Calculated properties

| Compound | Space group | Case | Functional | Remark | Result | experiment |
|---|---|---|---|---|---|---|
| BaSrSi$_{4}$ | I$\bar{4}$m2, #119 | biaxially strained by -1.5% in the (001) plane | PBEsol | - | strain perpendicular to the (001) plane 0.553 % | - |
| cristobalite-type AlPO$_{4}$ | I$\bar{4}$, #82 | - | PBE | - | volume per atom 16.1 A^3/atom | AlPO4 (P3221): volume = 12.88 Å³/atom (298 K, diffraction) |
| ZrNbN$_{2}$ | P$\bar{6}$m2, #187 | +2.4% uniaxial deformation along [11$\bar{2}$0] | PBE | - | density of states N(E) averaged over approximately E$_{F}$ ± 0.2 eV 0.421 states/eV per atom; average Fermi velocity 4.102 10⁵ m/s; energy difference ΔE with respect to the unstrained lattice 8.304 meV per atom; axial stress under uniaxial loading (tensile positive) 9.711 GPa | - |
| beta-Si3N4 | P63/m | +1.5% uniaxial strain along [0001] | PET-OMat-S (machine-learned potential) | - | volume per atom 10.7 A^3/atom | unstrained Si3N4 (P63/m): volume = 10.39 Å³/atom (200 K, diffraction) |
| B2 CoAl | Pm-3m | - | PBEsol | - | density of states N(E) averaged over approximately E$_{F}$ ± 0.2 eV 0.406 states/eV per atom; average Fermi velocity 2.956 10⁵ m/s; shear modulus (VRH average) 118.9 GPa; Young's modulus E in the Hill approximation 296.3 GPa; elastic tensor component C$_{11}$ 303.9 GPa; elastic tensor component C$_{12}$ 139.7 GPa | Young's modulus = 294 GPa (B2) |
| AgLuS$_{2}$ | R$\bar{3}$m, #166 | - | vdW-DF | - | bulk modulus K 61 GPa | - |
| Sc$_{2}$GeSiO$_{7}$ | Cm, #8 | biaxially strained by -0.8% in the (001) plane | PBEsol | - | energy difference ΔE with respect to the unstrained lattice 0.844 meV per atom; ⟨σ$_{∥}$⟩ (tension positive) -1.463 GPa | - |
| Ge4SnC3 | P3m1 | +0.5% biaxial strain in the (0001) plane | PBE | - | volume per atom 16.3 A^3/atom | - |
| YF$_{3}$ | Pm$\bar{3}$m, #221 | - | CHGNet 0.3.0+D3(BJ) (machine-learned potential) | without LO-TO splitting | highest-frequency Γ mode without LO–TO splitting 341 cm^-1 | YF3 (Pnma): highest zone-centre phonon = 514 cm⁻¹ (295 K, polarized Raman) |
| AlFeCo2 | P4/mmm | on the lattice of BeFeCo2 | PBEsol | - | density of states N(E) averaged over approximately E$_{F}$ ± 0.2 eV 0.556 states/eV per atom; average Fermi velocity 3.390 10⁵ m/s; DOS spin polarization near E$_{F}$ -1.04 %; highest spin moment of any atom 2.435 μ_B | CoFe0.5Al0.5 (Pm-3m): ordered moment = 2.68 μB (film, 10 nm, for Fe, 300 K, XMCD sum rules) |
| Ta$_{2}$NbN$_{3}$ | Cm, #8 | biaxially strained by -1.6% in the (001) plane | PBE | - | maximum distance from Ta to its first-shell neighbors 2.256 Å; strain perpendicular to the (001) plane 0.961 % | - |
| 2H-WS2 | P63/mmc | - | optB88-vdW | - | calculated band gap E$_{g}$ 1.02 eV | band gap = 1.35 eV (2H) |
| InAlPAs | Pmm2, #25 | - | PBE | - | calculated lowest direct bandgap 0.884 eV | - |
| ZnCl2 | - | sheet, -1% biaxial strain in its plane | PBE+D3(BJ) | - | electron affinity 3.15 eV | - |
| monoclinic LiYO$_{2}$ | - | biaxially strained by +2.4% in the (001) plane | PBE | - | a 6.398 Å; unit-cell parameter b 6.278 Å; c-axis length 6.305 Å; D$_{calc}$ 3.922 g/cm³; average distance from each atom to its closest neighbor 2.018 Å; shortest Li–neighbor distance in the first coordination shell 1.920 Å | LiYO2 (P21/c): a = 6.116, b = 6.189, c = 6.197 Å (structure determination, on the paper's own axes); unstrained LiYO2 (phase not stated): density = 4.12 g/cm³ |
| BN | F-43m | +3% uniaxial strain along [111], other dimensions held | PBE+D4 | - | energy difference ΔE with respect to the unstrained lattice 15.16 meV per atom; axial stress under uniaxial loading (tensile positive) 27.00 GPa | - |